First-principles data

crystal  symmetry  system  measured  theory  remark  valence band maximum below the vacuum level [eV]
monoclinic aluminium niobate (001)  -  18.7 Å film  -  WC  -  7.0
alpha-V2O5  Pmmn  sheet, 1 layer  -  r2SCAN+D3(BJ)  -  9.2
InCl (indium(I) chloride)  Cmcm  (001) face, 20.3 Å film  -  HSE06@PBE  -  5.2
Zn4S3Se  Cm  (010) surface, 9.8 Å film  -  LDA  -  6.2
zinc-blende aluminum arsenide (110)  F-43m  16.2 Å film  AlAs (F-43m): ionisation energy = 6 eV  PBEsol+D3  -  5.3
GaAlNAs (11-20)  P3m1  3.6 Å film  -  r²SCAN  -  5.7
Sn2SSe3  -  atomically thin sheet  -  r²SCAN  doubtful  6.5
MgAl2Si2 (11-20)  P-3m1  4.1 Å film  -  PBEsol  -  4.5
zinc-blende GaSb  F-43m  (110) surface, 6.4 Å film  ionisation energy = 4.91 eV ((110) face)  HSE06  -  4.9
LiAgF2 (11-20)  P6_3/mmc  4.4 Å film  -  PBEsol  -  6.1
altaite (lead(II) telluride)  -  (110) face, 9.3 Å film  PbTe (Fm-3m): ionisation energy = 4.9 eV (photoemission threshold)  HSE06@PBE  -  5.1
NbVO5  Cm  (010) surface, 9.2 Å film  -  r²SCAN  -  7.0
Al5PAs3Sb (010)  Cm  8.1 Å film  -  PBEsol  -  5.4
AlBN2 (11-20)  P3m1  8.6 Å film  -  PW91  -  5.2
GeSiO4 (010)  Pmn2_1  17.3 Å film  -  PBE+D3  -  8.3
SnGe3 (11-20)  P3m1  4.2 Å film, hydrogen-capped  -  LDA  -  5.4
Ta2O5 (tantala)  Cmmm  (010) face, 6.5 Å film  -  LDA  -  5.9
3R-WS2  R3m  sheet, 2 layers  WS2 (R3m): ionisation energy = 5.74 eV (film, 1 layer)  rev-vdW-DF2  doubtful  5.4
Ga6Se3TeS2  -  atomically thin sheet  -  PW91  doubtful  5.8
wurtzite InN  P63mc  (11-20) surface, 8.8 Å film  -  HSE06  -  5.9
antifluorite lithia (110)  -  4.9 Å film  -  PBE+D3(BJ)  -  4.7
Sb2Se3  Pnma  sheet, 1 layer  Sb2Se3 (orthorhombic, Pbnm setting, Pnma): ionisation energy = 5.13 eV ((100) face, XPS valence band edge and secondary electron cut-off)  LDA  -  5.4
In3GaTe2SeS  -  atomically thin sheet  -  PBEsol  -  5.6
ZnSnSb2 (zinc tin antimonide)  I-42d  (110) face, 8.9 Å film  -  PBEsol  -  4.5
wurtzite zinc sulphide (11-20)  -  3.8 Å film  ZnS (phase not stated): ionisation energy = 7.5 eV (photothreshold)  PBE  -  6.3
stishovite (silicon dioxide)  P4_2/mnm  (100) face, 10.5 Å film  SiO2 (amorphous): ionisation energy = 9.4 eV  PBEsol+D3(BJ)  -  8.6
Sn2PbGe3Se6  -  atomically thin sheet  -  PBE  doubtful  5.1
GaAlAsSb (11-20)  P3m1  8.4 Å film  -  r²SCAN  -  5.3
GdFeO3-type YTiO3 (100)  -  5.7 Å film  -  PBE  -  3.3
In2SnSiO7 (010)  Cm  8.9 Å film  -  PBEsol  -  7.0
Sb2S3  C2/m  sheet, 1 layer  -  LDA  -  6.3
GaAlO3 (11-20)  R3c  4.9 Å film  -  HSE06@PBE  -  8.1